GGA-PBEsol predicts that gallium selenide (Ga$_2$Se$_5$) (space group I4/m) has a polycrystalline shear modulus in the Voigt-Reuss-Hill approximation of 23.38 GPa, a Hill Young's modulus E$_H$ of 53.64 GPa, an elastic constant C$_{11}$ of 56.86 GPa, an elastic constant C$_{12}$ of -6.46 GPa, an elastic constant C$_{13}$ of 12.85 GPa and an elastic constant C$_{33}$ of 92.04 GPa.

PET-OMAD-S (machine-learned potential) predicts that zirconium gold germanide (ZrAuGe) (space group P-6m2) has a polycrystalline shear modulus in the Voigt-Reuss-Hill approximation of 46.38 GPa, a Hill Young's modulus E$_H$ of 124.7 GPa, an elastic constant C$_{11}$ of 220.3 GPa, an elastic constant C$_{12}$ of 149.3 GPa, an elastic constant C$_{13}$ of 96.16 GPa and an elastic constant C$_{33}$ of 141.8 GPa.

MACE-MPA-0 (machine-learned potential) gives intermetallic ZrTa$_2$W$_3$ (space group P2/m) a polycrystalline shear modulus in the Voigt-Reuss-Hill approximation of 72.95 GPa, a Hill Young's modulus E$_H$ of 199.1 GPa, a Voigt-Reuss-Hill Poisson ratio ν$_{VRH}$ of 0.365, a v$_L$ (polycrystal) of 4.652 km s⁻¹, a polycrystalline transverse sound velocity of 2.146 km s⁻¹ and a Debye temperature from elastic constants of 276.9 K.

MACE-MPA-0 (machine-learned potential) gives SrTiPt2Al (space group I-4m2) a polycrystalline shear modulus in the Voigt-Reuss-Hill approximation of 28.92 GPa, a Hill Young's modulus E$_H$ of 77.71 GPa, an elastic constant C$_{11}$ of 115.6 GPa, an elastic constant C$_{12}$ of 62.52 GPa, an elastic constant C$_{13}$ of 69.77 GPa and an elastic constant C$_{33}$ of 110.1 GPa.

MACE-MPA-0 (machine-learned potential) gives cesium silver hafnium selenide (Cs$_2$Ag$_2$HfSe$_4$) (space group C222) a polycrystalline shear modulus in the Voigt-Reuss-Hill approximation of 11.46 GPa, a Hill Young's modulus E$_H$ of 28.91 GPa, a Voigt-Reuss-Hill Poisson ratio ν$_{VRH}$ of 0.261, a v$_L$ (polycrystal) of 2.560 km s⁻¹, a polycrystalline transverse sound velocity of 1.456 km s⁻¹ and a Debye temperature from elastic constants of 149.8 K.

PET-OMAD-S (machine-learned potential) predicts that Ti$_6$Si$_2$As (space group P-62m) has a polycrystalline shear modulus in the Voigt-Reuss-Hill approximation of 66.32 GPa, a Hill Young's modulus E$_H$ of 172.1 GPa, an elastic constant C$_{11}$ of 242.0 GPa, an elastic constant C$_{12}$ of 94.70 GPa, an elastic constant C$_{13}$ of 113.9 GPa and an elastic constant C$_{33}$ of 162.1 GPa.

PET-MAD-S 1.6 (machine-learned potential) predicts that intermetallic LiTiZnGa (space group Pmmm) has a polycrystalline shear modulus in the Voigt-Reuss-Hill approximation of 42.99 GPa, a Hill Young's modulus E$_H$ of 109.6 GPa, a Voigt-Reuss-Hill Poisson ratio ν$_{VRH}$ of 0.275, a v$_L$ (polycrystal) of 5.148 km s⁻¹, a polycrystalline transverse sound velocity of 2.870 km s⁻¹ and a Debye temperature from elastic constants of 384.9 K.

GGA-PBEsol gives gallium aluminum antimonide (GaAl$_2$Sb$_3$) (space group C222) a polycrystalline shear modulus in the Voigt-Reuss-Hill approximation of 29.52 GPa, a Hill Young's modulus E$_H$ of 74.72 GPa, a Voigt-Reuss-Hill Poisson ratio ν$_{VRH}$ of 0.266, an estimated Vickers hardness (empirical correlation) of 4.457 GPa and a v$_L$ (polycrystal) of 4.460 km s⁻¹.

GGA-PBEsol gives Hg$_6$MgS$_2$Se$_5$ (space group R3m) a polycrystalline shear modulus in the Voigt-Reuss-Hill approximation of 14.46 GPa, a Hill Young's modulus E$_H$ of 39.75 GPa, an elastic constant C$_{11}$ of 78.09 GPa, an elastic constant C$_{12}$ of 43.20 GPa, an elastic constant C$_{13}$ of 37.53 GPa and an elastic constant C$_{33}$ of 81.50 GPa.

Experiment gives Lu2Si2O7 (C2/m) a Young's modulus of 178 GPa. r²SCAN gives thortveitite-type Lu$_2$Si$_2$O$_7$ a polycrystalline shear modulus in the Voigt-Reuss-Hill approximation of 67.83 GPa, a Hill Young's modulus E$_H$ of 178.1 GPa, a highest Γ-point phonon frequency of the simulation cell of 1114 cm-1, a Voigt-Reuss-Hill Poisson ratio ν$_{VRH}$ of 0.313, a v$_L$ (polycrystal) of 6.334 km s⁻¹ and a polycrystalline transverse sound velocity of 3.307 km s⁻¹.

GGA-PBEsol predicts that aluminum phosphide (AlP) (space group P4$_2$/mnm) has a polycrystalline shear modulus in the Voigt-Reuss-Hill approximation of 28.16 GPa, a Hill Young's modulus E$_H$ of 75.53 GPa, an elastic constant C$_{11}$ of 96.41 GPa, an elastic constant C$_{12}$ of 70.80 GPa and an elastic constant C$_{13}$ of 56.93 GPa.

PET-MAD-S 1.6 (machine-learned potential) gives ordered Mg$_{0.2}$Cd$_{0.8}$S$_{0.4}$Te$_{0.6}$ (space group R3m) a polycrystalline shear modulus in the Voigt-Reuss-Hill approximation of 13.98 GPa, a Hill Young's modulus E$_H$ of 37.88 GPa, an elastic constant C$_{11}$ of 65.64 GPa, an elastic constant C$_{12}$ of 31.51 GPa, an elastic constant C$_{13}$ of 31.08 GPa and an elastic constant C$_{33}$ of 72.22 GPa.

PET-OMat-S (machine-learned potential) gives intermetallic Pt$_7$Au (space group Fm-3m) a polycrystalline shear modulus in the Voigt-Reuss-Hill approximation of 44.34 GPa, a Hill Young's modulus E$_H$ of 125.1 GPa, an elastic constant C$_{11}$ of 265.3 GPa, an elastic constant C$_{12}$ of 218.5 GPa, an elastic constant C$_{44}$ of 67.94 GPa and a Voigt-Reuss-Hill Poisson ratio ν$_{VRH}$ of 0.411.

GGA-PBEsol predicts that In3As2Sb (space group I-4m2) has a polycrystalline shear modulus in the Voigt-Reuss-Hill approximation of 23.70 GPa, a Hill Young's modulus E$_H$ of 61.53 GPa, an elastic constant C$_{11}$ of 87.94 GPa, an elastic constant C$_{12}$ of 24.90 GPa, an elastic constant C$_{13}$ of 40.19 GPa and an elastic constant C$_{33}$ of 70.94 GPa.

SevenNet-l3i5 (machine-learned potential) predicts that Sc3CoAl3Ge2 (space group P-62m) has a polycrystalline shear modulus in the Voigt-Reuss-Hill approximation of 45.47 GPa, a Hill Young's modulus E$_H$ of 119.1 GPa, an elastic constant C$_{11}$ of 159.8 GPa, an elastic constant C$_{12}$ of 75.07 GPa, an elastic constant C$_{13}$ of 78.38 GPa and an elastic constant C$_{33}$ of 154.0 GPa.

PET-OMat-S (machine-learned potential) gives Ti2AgAl3 (space group Cmmm) a polycrystalline shear modulus in the Voigt-Reuss-Hill approximation of 57.26 GPa, a Hill Young's modulus E$_H$ of 145.1 GPa, a Voigt-Reuss-Hill Poisson ratio ν$_{VRH}$ of 0.267, a v$_L$ (polycrystal) of 6.107 km s⁻¹, a polycrystalline transverse sound velocity of 3.444 km s⁻¹ and a Debye temperature from elastic constants of 449.7 K.

SevenNet-0+D3(BJ) (machine-learned potential) gives Cs$_3$F$_2$Br (space group P-3m1) a polycrystalline shear modulus in the Voigt-Reuss-Hill approximation of 9.08 GPa, a Hill Young's modulus E$_H$ of 23.23 GPa, an elastic constant C$_{11}$ of 30.85 GPa, an elastic constant C$_{12}$ of 12.34 GPa, an elastic constant C$_{13}$ of 11.72 GPa and an elastic constant C$_{33}$ of 25.20 GPa.

PET-OMat-S (machine-learned potential) predicts that hafnium cadmium nitride (Hf$_2$CdN) (space group Cmcm) has a polycrystalline shear modulus in the Voigt-Reuss-Hill approximation of 78.21 GPa, a Hill Young's modulus E$_H$ of 194.9 GPa, a Voigt-Reuss-Hill Poisson ratio ν$_{VRH}$ of 0.246, a v$_L$ (polycrystal) of 4.371 km s⁻¹, a polycrystalline transverse sound velocity of 2.537 km s⁻¹ and a Debye temperature from elastic constants of 329.1 K.

PET-OMAD-S (machine-learned potential) gives tantalum niobium vanadium nitride (TaNbVN$_3$) (space group Amm2) a polycrystalline shear modulus in the Voigt-Reuss-Hill approximation of 205.1 GPa, a Hill Young's modulus E$_H$ of 503.1 GPa, a Voigt-Reuss-Hill Poisson ratio ν$_{VRH}$ of 0.227, a v$_L$ (polycrystal) of 7.541 km s⁻¹, a polycrystalline transverse sound velocity of 4.483 km s⁻¹ and a Debye temperature from elastic constants of 687.1 K.

GGA-PBEsol gives Ag$_2$SnSTe$_2$ (space group Cmc2$_1$) a polycrystalline shear modulus in the Voigt-Reuss-Hill approximation of 12.97 GPa, a Hill Young's modulus E$_H$ of 35.72 GPa, a Voigt-Reuss-Hill Poisson ratio ν$_{VRH}$ of 0.377, a v$_L$ (polycrystal) of 3.328 km s⁻¹, a polycrystalline transverse sound velocity of 1.480 km s⁻¹ and a Debye temperature from elastic constants of 161.8 K.

PET-OMat-S (machine-learned potential) predicts that intermetallic Ti$_4$W$_5$ (space group P-3m1) has a polycrystalline shear modulus in the Voigt-Reuss-Hill approximation of 30.51 GPa, a Hill Young's modulus E$_H$ of 86.58 GPa, an elastic constant C$_{11}$ of 216.5 GPa, an elastic constant C$_{12}$ of 150.3 GPa, an elastic constant C$_{13}$ of 155.8 GPa and an elastic constant C$_{33}$ of 250.1 GPa.

PET-OMat-S+D3(BJ) (machine-learned potential) gives ordered AlTeBr$_{0.5}$I$_{0.5}$ (space group Cm) a polycrystalline shear modulus in the Voigt-Reuss-Hill approximation of 8.40 GPa, a Hill Young's modulus E$_H$ of 20.90 GPa and a Voigt-Reuss-Hill Poisson ratio ν$_{VRH}$ of 0.245.

PET-OMAD-S+D3(BJ) (machine-learned potential) predicts that zirconium titanium tin sulfide (ZrTiSnS$_6$) (space group P3m1) has a polycrystalline shear modulus in the Voigt-Reuss-Hill approximation of 32.71 GPa, a Hill Young's modulus E$_H$ of 80.57 GPa, an elastic constant C$_{11}$ of 141.4 GPa, an elastic constant C$_{12}$ of 34.14 GPa, an elastic constant C$_{13}$ of 17.72 GPa and an elastic constant C$_{33}$ of 65.02 GPa.

PET-OMat-S (machine-learned potential) predicts that Si$_4$Ge$_2$SnC (space group Cm) has a polycrystalline shear modulus in the Voigt-Reuss-Hill approximation of 32.27 GPa, a Hill Young's modulus E$_H$ of 81.53 GPa, a highest Γ-point phonon frequency of the simulation cell of 731.0 cm-1, a mixing energy relative to Si$_2$GeSn and Si$_2$GeC in the Cm structure of 143.9 meV/atom, a Voigt-Reuss-Hill Poisson ratio ν$_{VRH}$ of 0.263 and a v$_L$ (polycrystal) of 5.061 km s⁻¹.